Computed values

Within PBEsol, CoPtIr2Si4 (space group Pm) is found to have an atomic volume of 13.7 Å³/atom.
Within HSE06, cubic SrTiO3 (space group Pm-3m) (+4.5% shear strain between [001] and [110]) is found to have a calculated minimum direct band gap of 3.477 eV, a median ħω of optical transitions of 8.606 eV, a strain energy Es of 9.476 meV/atom and a shear stress of 5.705 GPa. As measured, unstrained SrTiO3 (cubic perovskite, Pm-3m) has a smallest direct gap of 3.77 eV (single crystal, 300 K, spectroscopic ellipsometry).
Fr4CuBr3 (space group Cmmm) was studied in HSE06, where its calculated minimum direct band gap equals 2.816 eV and its median ħω of optical transitions equals 8.194 eV.
Within r²SCAN+rVV10, GeWSSe3 (space group Pm) is found to have a DOS near EF (about ±0.2 eV) of 0.207 states/eV per atom.
Ni2AgSn6 (space group C2/m) (+0.75% biaxial strain in the (001) plane) was studied in r²SCAN, where its calculated band-gap energy equals 0.00 eV.
Nb3Co8Pt (space group P3m1) (under an applied pressure of 12 GPa) was studied in MGGAC, where its DOS near EF (about ±0.4 eV) equals 1.020 states/eV per atom, its spin polarisation in the vicinity of the Fermi level equals -25.11 % and its largest on-site spin moment equals 1.746 μB.
Within HSEsol, Ti4NiAg (space group P4/mmm) ((110) plane strained biaxially by +1%) is found to have an atomic volume of 15.4 Å³/atom.
Within PET-MAD-S 1.6 (machine-learned potential), HfTiNbSn (space group P4mm) is found to have an elastic tensor component C44 of 53.76 GPa, a ν_VRH of 0.368, a polycrystalline longitudinal sound velocity of 4.194 km/s, a transverse wave speed cT in a polycrystalline solid of 1.919 km/s and a ΘD (elastic) of 238.7 K.
Nb2TaW6 (space group C2/m) was studied in HSE12, where its calculated band-gap energy equals 0.00 eV.
LiTlTe2 (space group I-42d) was studied in PBEsol, where its hole effective mass mh* harmonically averaged over directions equals 0.318 m_0.
Fe3N2 (space group R-3c) was studied in SevenNet-0 (machine-learned potential), where its elastic tensor component C44 equals 56.44 GPa, its ν_VRH equals 0.399, its polycrystalline longitudinal sound velocity equals 5.546 km/s, its transverse wave speed cT in a polycrystalline solid equals 2.275 km/s and its ΘD (elastic) equals 371.0 K.
Within r²SCAN, LuSc5SiSe3S2 (space group Cm) is found to have an atomic volume of 20.0 Å³/atom.
Within HSE06, MgBeSnPbAs4 (space group P1) (remark: doubtful: it includes the strain energy of another functional's geometry) is found to have a ΔE relative to the I-4 configuration of -6.063 meV/atom.
Within TASK, Al4NP2Sb (space group Pm) (Pm-type order, 46% pairs of dissimilar atoms) is found to have a DOS near EF (about ±0.4 eV) of 0.104 states/eV per atom.
SnPb3STe3 (space group P3m1) was studied in TM (remark: doubtful: the cell isn't fully relaxed), where its E_form equals -0.17 eV/atom.
Within TASK, HfH2Se2 (space group C2/m) (remark: doubtful) is found to have a hole effective mass mh* harmonically averaged over directions of 0.336 m_0.